Cs2Ag2ZrS4 (space group C222)
functional: r2SCAN
average volume per atom: 29.6 Å³ per atom

Ta2AgCl12 (space group P-1)
functional: rVV10
E_f: -1.34 eV per atom

beta′-ZnAu
functional: OFR2
average volume per atom: 15.4 Å³ per atom
expt.: volume = 16.23 Å³/atom (diffraction)

sodium magnesium antimonide NaMgSb (space group F-43m, #216)
functional: PBEsol on HSE06 bands + SOC
isotropic average of the electron mobility at T = 300 K: 872.5 cm²/(V s)
directionally averaged hole mobility at 300 K: 56.87 cm²/(V s)

chalcopyrite AgInSe2 (space group I-42d)
functional: SevenNet-0 (machine-learned potential)
highest phonon frequency at q = 0 for the cell used in the calculation: 185.8 cm-1

Ga5PAs3Sb (space group R3m, #160), +1.5% strain applied along the [11-20] axis
functional: HISS
average volume per atom: 23.2 Å³ per atom

GaAlSrGe2O8 (space group P3, #143)
functional: PBEsol
mean clamped-ion dielectric constant: 2.937
mean long-wavelength refractive index: 1.714
Δn (ne − no): -0.002

rubidium bromide RbBr2 (space group C2/m, #12)
functional: r2SCAN
average volume per atom: 41.3 Å³ per atom

Mo3Co3Al2 (space group R32), at 4 GPa
functional: r2SCAN
N(E) within ~0.2 eV of EF: 0.833 states/eV per atom

Pd3Cu2Ge (space group Cmmm)
functional: r2SCAN
remark: without LO-TO splitting
top zone-centre optical mode: 216 cm-1

manganese cadmium oxide MnCd3O4 (space group Pmmm, #47)
functional: PBEsol
E_f: -1.09 eV per atom

MgTaIrZn intermetallic (space group F-43m, #216)
functional: MS2
remark: doubtful: the gap is so narrow that the bands may be crossed or inverted
calculated Eg^dir: 0.864 eV

HfPt2Cu intermetallic (space group I4/mmm, #139)
functional: PET-OMAD-S (machine-learned potential)
remark: without LO-TO splitting
top zone-centre optical mode: 173 cm-1

TlNa2KBrCl3 (space group Pm, #6), +1.5% (001) biaxial strain
functional: HSE06
lowest zone-center optical phonon frequency (negative if imaginary): 44.87 cm-1

PtIr2 (space group P-3m1)
functional: PET-OMAD-S (machine-learned potential)
E_f: 0.03 eV per atom

zirconium tantalum silicide ZrTa2Si2 (space group P4/mbm, #127)
functional: r2SCAN
phonon-limited basal-plane resistivity at 300 K: 27.59 μΩ·cm
e-ph resistivity at 300 K (I ∥ c): 18.66 μΩ·cm
λep: 0.198
electron mean free path at 300 K: 13.00 nm

IrCu intermetallic (space group R-3m, #166)
functional: PBEsol
remark: without LO-TO splitting
top zone-centre optical mode: 267 cm-1

SbGaTe3 (space group P21/m)
functional: HSE06+D3(BJ)
electron effective mass m*: 0.11 m_0

calcium tantalum oxide CaTa2O6 (space group P4/mmm, #123), lattice fixed to that of SrTa2O6
functional: DD-RSH-CAM
calculated Eg^dir: 5.064 eV

CaMgPb intermetallic (space group Pnma, #62)
functional: PBEsol
B0: 40 GPa

ordered Si0.5Ge0.5 (space group R-3m, #166), +2% (11-20) biaxial strain
functional: GFN1-xTB (tight binding)
remark: without LO-TO splitting
top zone-centre optical mode: 417 cm-1
expt.: Si0.5Ge0.5 (diamond-type random alloy, Fd-3m): highest zone-centre phonon = 490 cm⁻¹ (film, 300 K, Raman scattering)

Sc2ZrIn intermetallic (space group Pmmm, #47)
functional: LDA
average volume per atom: 21.3 Å³ per atom

L12 Pt3Ag (space group Pm-3m), +0.8% biaxial strain in the (001) plane
functional: PBEsol
average volume per atom: 15.4 Å³ per atom
expt.: unstrained Pt3Ag (Pm-3m): volume = 14.83 Å³/atom (diffraction)

Y3IrAg2 intermetallic (space group P-3m1, #164)
functional: LDA
N(E) within ~0.2 eV of EF: 0.660 states/eV per atom